Computed values

At the DFT-r2SCAN level, TiSi [Cmmm, orthorhombic] ((001) plane strained biaxially by +0.75%) shows an average volume per atom of 14.5 Å3/atom. According to rVV10, WO2 [R3m] has an average volume per atom of 11.7 Å3/atom. Experimentally, WO2 (P21/c) has a volume of 11.09 Å³/atom (diffraction). According to PET-OMat-S (machine-learned potential), C15 CaPd2 [Fd-3m] has an average volume per atom of 19.3 Å3/atom. At the DFT-PBEsol level, SrSc2TiO6 [Imm2, orthorhombic] shows an average volume per atom of 12.2 Å3/atom. At the DFT-r2SCAN level, Pb2ZnH6 [I4/mmm] shows an average volume per atom of 11.5 Å3/atom. At the DFT-PBEsol level, SrTi2SnO6 [P4/mmm, tetragonal] (P = 1.5 GPa) shows an average volume per atom of 11.7 Å3/atom. According to DFT-PBEsol, θ-TaN has an average volume per atom of 10.7 Å3/atom. In the lab, TaN (P-6m2) shows a volume of 10.78 Å³/atom (diffraction). At the DFT-PBE level, ordered In0.25Ga0.75P [Amm2, orthorhombic] shows an average volume per atom of 22.2 Å3/atom. At the PET-OMAD-S (machine-learned potential) level, ordered Ga0.5Al0.5Bi [P3m1, trigonal] ((0001) plane strained biaxially by +3%) shows an average volume per atom of 33.2 Å3/atom. According to DFT-PBE, MgSnN2 [P3m1] (-2% biaxial strain in the (0001) plane) has an average volume per atom of 14.0 Å3/atom. At the PET-OMat-S (machine-learned potential) level, TiVO4 [I-4m2, tetragonal] shows an average volume per atom of 11.6 Å3/atom. At the PBE+D3(BJ) level, trigonal Se [P3221] (remark: doubtful: it relaxed to a cell whose proportions differ from the given one's by over 8%) shows an average volume per atom of 24.4 Å3/atom. Measurements on it find a volume of 27.26 Å³/atom (diffraction). At the DFT-PBEsol level, HfSi5N8 [I-4, tetragonal] (+1.6% uniaxial deformation along [001]) shows an average volume per atom of 10.5 Å3/atom. At the optB88-vdW level, ScPS4 [I-4, tetragonal] shows an average volume per atom of 23.3 Å3/atom. According to SevenNet-l3i5 (machine-learned potential), CoNiSi2 [Pmn21] (-1.5% biaxial strain in the (100) plane) (remark: doubtful: it relaxed to a cell whose proportions differ from the given one's by over 8%) has an average volume per atom of 11.9 Å3/atom. At the EAM (force field) level, Fe5Ni [Cmmm, orthorhombic] shows an average volume per atom of 11.5 Å3/atom. According to DFT-PBEsol, Ga3AlO6 [Cm] has an average volume per atom of 10.2 Å3/atom. According to DFT-PBE, ScInGa2O6 [P-3m1, trigonal] has an average volume per atom of 11.8 Å3/atom. At the DFT-PBEsol level, SrZrZn4Sb4 [P2/m] (-1.5% biaxial strain in the (001) plane) shows an average volume per atom of 24.0 Å3/atom. According to DFT-PBE, ordered Ni2Ge0.5Si0.5 [P-6m2, hexagonal] (P = 6 GPa) has an average volume per atom of 11.1 Å3/atom. According to DFT-PBEsol, Sc5AlN6 [C2/m] (+0.75% uniaxial strain along [100]) has an average volume per atom of 10.8 Å3/atom. At the SevenNet-0 (machine-learned potential) level, SnPbHf2O6 [Amm2, orthorhombic] shows an average volume per atom of 14.5 Å3/atom. At the DFT-r2SCAN level, thiospinel Co3S4 shows an average volume per atom of 14.1 Å3/atom. Experiment gives it a volume of 14.84 Å³/atom (diffraction). At the Stillinger-Weber (force field) level, Cd6S3SeTe2 [P3m1, trigonal] shows an average volume per atom of 28.1 Å3/atom.